TlOH (P21) by r²SCAN+rVV10 => mean atomic volume 15.9 Å³/atom
Rb2Li2ZrTe4 (P42/mcm) by r2SCAN => mean atomic volume 36.6 Å³/atom
TlBiO2 (C2/c) by r²SCAN+rVV10 => mean atomic volume 20.4 Å³/atom
YbPtZn (Pnma) by r2SCAN => mean atomic volume 19.1 Å³/atom
In2ZrSi3O9 (P63/m) by HSE06 => mean atomic volume 14.6 Å³/atom
Li2MgSi (P63mc) by LDA => mean atomic volume 16.2 Å³/atom
Tl3OCl (Pm-3m) by HSE06 => mean atomic volume 29.4 Å³/atom
SnBrCl (Pnma) by rev-vdW-DF2 => mean atomic volume 28.3 Å³/atom
TiReTc2 (P4/mmm) by PBE => mean atomic volume 14.8 Å³/atom
Rb3TaO4 (Pnma) by r2SCAN => mean atomic volume 22.2 Å³/atom
PtInGa (F-43m) by r²SCAN+rVV10 => mean atomic volume 19.5 Å³/atom
CaSiB (P-6m2) by r2SCAN => mean atomic volume 15.9 Å³/atom
rhombohedral perovskite LaCoO3 by r2SCAN => mean atomic volume 11.0 Å³/atom; vs observed: LaCoO3 (Pm-3m): volume = 11.15 Å³/atom (diffraction)
LaAu2In2 (P4/nmm) by r2SCAN => mean atomic volume 24.2 Å³/atom
RhTe3 (Pnnm) by r²SCAN+D4 => mean atomic volume 26.4 Å³/atom
Li8ZrO6 (R-3) by HSE06 => mean atomic volume 8.8 Å³/atom
ThPdIn (P-62m) by r²SCAN+rVV10 => mean atomic volume 23.0 Å³/atom
PtCdIn (F-43m) by r2SCAN => mean atomic volume 21.7 Å³/atom
LiTl2VO4 (Cmc21) by r²SCAN+rVV10 => mean atomic volume 16.0 Å³/atom
RbTlBr2 (P4/mmm) by r²SCAN+rVV10 => mean atomic volume 32.1 Å³/atom
CaScSi (I4/mmm) by r2SCAN => mean atomic volume 24.4 Å³/atom
AgAuF4 (C2/m) by r2SCAN => mean atomic volume 15.2 Å³/atom; vs observed: AgAuF4 (I4/mcm): volume = 15.12 Å³/atom (diffraction)
CaPoF6 (P1) by r2SCAN => mean atomic volume 15.0 Å³/atom
Ca3Y2Sc3Al4 (P4/mmm) by r2SCAN => mean atomic volume 26.3 Å³/atom